[DFT-LDA] WTaSe3Te (No. 156), -1.6% [11-20] uniaxial strain: atomic volume = 21.1 Å³ per atom
[PW91] wurtzite indium monoantimonide (No. 186): atomic volume = 36.5 Å³ per atom; vs experiment: InSb (F-43m): volume 33.98 Å³/atom (diffraction)
[GGA-PBEsol] ScInN2 (No. 123), +2% [001] uniaxial strain: atomic volume = 12.0 Å³ per atom
[DFT-LDA] Cu2InScO4 (No. 164): atomic volume = 12.8 Å³ per atom
[GGA-PBE] body-centered cubic titanium: atomic volume = 17.2 Å³ per atom; vs experiment: volume 17.68 Å³/atom (298 K, diffraction)
[GGA-PBEsol] In2AlNSb2 (No. 156): atomic volume = 25.6 Å³ per atom
[PET-OMat-S (machine-learned potential)] Sb3InO4S2 (No. 38), under 8 GPa pressure: atomic volume = 15.0 Å³ per atom
[GGA-PBE] cubic lanthanum iron oxide, under 7.5 GPa pressure (remark: doubtful: the k-mesh, or the interpolation on it, may be too coarse): atomic volume = 11.1 Å³ per atom; vs experiment: LaFeO3 (Pnma) at ambient pressure: volume 12.10 Å³/atom (50 K, diffraction)
[GGA-PBE] PrCo6Cu3Cd2 (P63/mmc): atomic volume = 14.5 Å³ per atom
[GGA-PBEsol] Ti3Co3Ge2Si (P-6): atomic volume = 13.0 Å³ per atom
[PET-OMat-S (machine-learned potential)] MoAl5 (No. 182): atomic volume = 15.4 Å³ per atom; vs experiment: volume 15.43 Å³/atom (diffraction)
[GGA-PBE] body-centered tetragonal indium metal, (001) in-plane biaxial strain of +3%: atomic volume = 28.2 Å³ per atom; vs experiment: unstrained In (I4/mmm): volume 25.49 Å³/atom (diffraction)